First-principles data

At the r²SCAN+rVV10 level, Ba9H2F16 (space group I4/mmm) shows an atomic volume of 19.6 Å3/atom.
According to HSE06, Ba2CuTeO6 (space group I4/mmm) has an atomic volume of 13.6 Å3/atom. As measured, Ba2CuTeO6 (I4/m) has a volume of 13.50 Å³/atom (diffraction).
According to r²SCAN+U, GeMoO5 (space group C2/c) has an atomic volume of 13.6 Å3/atom.
At the B3LYP level, Ca27RuC26Se9 (space group P3m1) shows an atomic volume of 19.7 Å3/atom.
At the HSE06 level, ilmenite magnesium metastannate (no spin) shows an atomic volume of 11.2 Å3/atom.
According to r2SCAN, LiLa2CuO2Te2 (space group P-4m2) has an atomic volume of 20.9 Å3/atom.
At the r2SCAN level, HfRu3Be2Al6 intermetallic (space group P6/mmm) shows an atomic volume of 13.8 Å3/atom.
According to HSE06+D3, BiAsSe3 (space group Pnma) has an atomic volume of 24.7 Å3/atom.
According to r²SCAN+rVV10, bismuth magnesium aluminum telluride (BiMg3Al5Te9) (space group P1) has an atomic volume of 32.2 Å3/atom.
At the r²SCAN+rVV10 level, zinc cobalt selenide (ZnCoSe2) (space group I-42d) shows an atomic volume of 21.7 Å3/atom.
According to r2SCAN, hafnium vanadium silicide (Hf7V9Si8) (space group P4mm) has an atomic volume of 15.5 Å3/atom.
At the r²SCAN+rVV10 level, copper mercury indium telluride (CuHgInTe3) (space group Cm) shows an atomic volume of 31.4 Å3/atom.
According to r2SCAN, tantalum indium silicide (TaInSi) (space group P4/nmm) has an atomic volume of 18.5 Å3/atom.
According to r2SCAN, CuHgZnScTe4 (space group I-4) has an atomic volume of 31.1 Å3/atom.
At the r2SCAN level, Ti4Ta2O13 (space group P2/m) shows an atomic volume of 12.7 Å3/atom.
At the r2SCAN level, Cs3V13O28F12 (space group I-43m) shows an atomic volume of 14.8 Å3/atom.
According to r²SCAN+rVV10, cesium iridium arsenide (CsIr2As2) (space group I4/mmm) has an atomic volume of 23.5 Å3/atom.
At the r2SCAN level, lead hafnium tin nitride (PbHf4SnN3) (space group R3m) shows an atomic volume of 16.7 Å3/atom.
According to r2SCAN, scandium indium sulfide (Sc2InS4) (space group Fd-3m) has an atomic volume of 22.6 Å3/atom.
According to r2SCAN, Y3Cu6Sn5 (space group Immm) has an atomic volume of 19.3 Å3/atom.
According to r2SCAN, SrLa3Al2Ir2O12 (space group R-3) has an atomic volume of 11.7 Å3/atom.
According to r²SCAN+D4, Ra2N (space group P-3m1) has an atomic volume of 38.5 Å3/atom.
According to r2SCAN, nickel tin antimonide (Ni6SnSb) (space group P-6m2) has an atomic volume of 12.5 Å3/atom.
At the r2SCAN level, lithium molybdenum telluride (Li2Mo3Te4) (space group P-1) shows an atomic volume of 22.8 Å3/atom.
At the r2SCAN level, Hf12O23 (space group Cm) (no spin) shows an atomic volume of 14.3 Å3/atom.
At the PBEsol level, copper sulfide (Cu4S3) (space group P63/m) shows an atomic volume of 18.6 Å3/atom.
At the r²SCAN+rVV10 level, TaNbO2NF3 (space group Pnma) shows an atomic volume of 15.3 Å3/atom.
At the r²SCAN+rVV10 level, sodium lithium magnesium boride (Na2Li2MgB4) (space group P-3m1) shows an atomic volume of 14.6 Å3/atom.
According to r2SCAN, LiF (lithium fluoride) (space group Pnma) has an atomic volume of 10.5 Å3/atom. Measurements on LiF (Fm-3m) find a volume of 8.17 Å³/atom (diffraction).
According to r2SCAN, Mo2ReAsTe3 (space group P-1) has an atomic volume of 25.3 Å3/atom.
At the r2SCAN level, manganese titanium nitride (MnTiN2) (space group I41/amd) shows an atomic volume of 9.6 Å3/atom.
At the HSE06+D3 level, NaCl-type silver(I) iodide shows an atomic volume of 27.0 Å3/atom. In experiments on AgI (P6mm), the volume is 34.45 Å³/atom (diffraction).